Al3As2Sb [Imm2]; MACE-MPA-0 (machine-learned potential); energy of formation -0.36 eV per atom
MoVTaSi6 [P2, No. 3], +1.2% biaxial strain in the (001) plane; PET-OMat-S (machine-learned potential); energy relative to the unstrained cell 5.306 meV/atom; mean in-plane stress, positive in tension 5.078 GPa
Ga4PAs2Sb [Pmm2]; DFT-HSE06 (remark: doubtful: the step to a band edge, which was taken from another method's bands, may not hold here); theoretical smallest direct gap 1.058 eV
Cu2Co [P-3m1, No. 164], at 4 GPa; WC; density of states within about 0.2 eV of the Fermi level 0.766 states/eV per atom; mean Fermi velocity 3.929 10⁵ m/s; spin polarisation near the Fermi level -52.72 %; largest spin moment on one atom 1.478 μB
InGa3Te2Se2 [P3m1]; PBE+D3(BJ); elastic constant C13 10.90 GPa; elastic constant C33 37.83 GPa; elastic constant C44 9.32 GPa
TlYO3 [R32, No. 155]; DFT-r2SCAN; lowest optical phonon at the zone centre (negative if imaginary) 103.1 cm⁻¹
WS2, free-standing 2D crystal, +3% uniaxial strain along a shortest lattice vector; GFN1-xTB (tight binding); lowest optical phonon at the zone centre (negative if imaginary) 299.3 cm⁻¹
ordered MgSn0.5Ge0.5O3 [Cm, No. 8], -1% biaxial strain in the (100) plane; DFT-PBEsol; energy relative to the unstrained cell 1.638 meV/atom; mean in-plane stress, positive in tension -2.015 GPa
WO3 [Pm-3m], -0.75% biaxial strain in the (110) plane; DFT-PBE; lowest optical phonon at the zone centre (negative if imaginary) -280.2 cm⁻¹
LuAuSn [F-43m]; DFT-PBEsol; volume 23.6 Å³ per atom [lab value: volume 23.58 Å³/atom (diffraction)]
ordered In0.5Ga0.5P0.5As0.5 [P3m1, No. 156], -3% uniaxial strain along [0001], other dimensions held; DFT-PBEsol; energy relative to the unstrained cell 10.39 meV/atom; uniaxial stress, positive in tension -4.617 GPa
Nb3Cr3C4 [P4mm], at 2.5 GPa; DFT-PBEsol (remark: doubtful); volume 11.0 Å³ per atom
ordered SnS0.5Se0.5 [R-3m, No. 166], -3% biaxial strain in the (10-10) plane; DFT (LDA); energy relative to the unstrained cell 12.41 meV/atom; mean in-plane stress, positive in tension -2.853 GPa
PtMoSe4 [P-6m2, No. 187]; rev-vdW-DF2; energy of formation -0.27 eV per atom
AlTa8TiC6 [P-6m2, No. 187], -1% uniaxial strain along [11-20]; DFT-PBE (remark: doubtful: the cells may differ in a second way, such as a distortion that only some of them made, so their differences needn't come from the stated change); density of states within about 0.4 eV of the Fermi level 0.443 states/eV per atom; spin polarisation near the Fermi level 4.50 %; largest spin moment on one atom 0.348 μB; energy relative to the unstrained cell 0.918 meV/atom
wurtzite ZnO, -0.75% biaxial strain in the (0001) plane; DFT-PBEsol; energy relative to the unstrained cell 1.234 meV/atom; mean in-plane stress, positive in tension -1.582 GPa
NbSc2PbO6 [R32, No. 155]; DFT-PBE; energy of formation -2.49 eV per atom
ordered Sr0.5Ba0.5RuO3 [Fm-3m, No. 225]; DFT-PBE; lattice constant a 8.006 Å; density 6.771 g/cm³; mean distance to the nearest neighbour 2.167 Å; shortest distance from O to its first shell of neighbours 2.001 Å; longest distance from O to its first shell of neighbours 2.001 Å
Mo3HfN4 [P-3m1, No. 164], -1.5% biaxial strain in the (0001) plane; DFT-PBE; volume 10.3 Å³ per atom
NbAu3Se4 [P-43m, No. 215]; DFT-PBE; bulk modulus 31 GPa
Si2GeO6 [C222], +2% biaxial strain in the (001) plane; HSE06@PBE; theoretical band gap 6.30 eV
ordered Mg0.5Cd0.5PbO2 [Pm, No. 6]; DFT-PBE; lattice constant a 5.388 Å; lattice constant b 3.564 Å; lattice constant c 8.309 Å; density 6.490 g/cm³; mean distance to the nearest neighbour 2.104 Å; β of the conventional cell 99.50 °
ordered GaTe0.5S0.5 [P4/mmm, No. 123]; DFT-PBEsol; lattice constant a 3.919 Å; lattice constant c 5.531 Å; density 5.847 g/cm³; mean distance to the nearest neighbour 2.765 Å; shortest distance from Ga to its first shell of neighbours 2.765 Å; longest distance from Ga to its first shell of neighbours 2.771 Å
AlYN2 [P3m1, No. 156]; DFT (LDA); volume 13.8 Å³ per atom
vacancy-ordered double perovskite SnK2Br6 [Fm-3m, No. 225], -1% biaxial strain in the (110) plane; PET-MAD-S 1.6 (machine-learned potential); lowest optical phonon at the zone centre (negative if imaginary) -32.24 cm⁻¹
ordered PbS0.375Se0.625 [Pm, No. 6], +1.6% biaxial strain in the (001) plane, other dimensions held; rev-vdW-DF2; mean electron mass 0.14 electron masses
CdZnO2 [Pmc21], +2.25% biaxial strain in the (010) plane; DFT-PBEsol; energy relative to the unstrained cell 4.999 meV/atom; mean in-plane stress, positive in tension 2.741 GPa
HfZrO4 [Pmmn], +3% uniaxial strain along [010]; HSE06@PBE; theoretical band gap 6.09 eV
ordered NiGe0.5Si0.5 [P21, No. 4], -1.2% biaxial strain in the (001) plane; DFT-PBEsol; lattice constant a 4.531 Å; lattice constant b 4.471 Å; lattice constant c 4.688 Å; density 7.629 g/cm³; mean distance to the nearest neighbour 2.352 Å; shortest distance from Si to its first shell of neighbours 2.326 Å
MnPb2O4 [Fmmm, No. 69]; DFT-PBEsol; energy of formation -1.39 eV per atom
ordered In0.5Ga0.5P0.75As0.25 [Pm, No. 6]; DFT-PBEsol; volume 23.3 Å³ per atom
Li3SbO4 [P-43m, No. 215]; DFT (LDA); volume 18.4 Å³ per atom [lab value: Li3SbO4 (P2/c): volume 9.49 Å³/atom (293 K, diffraction)]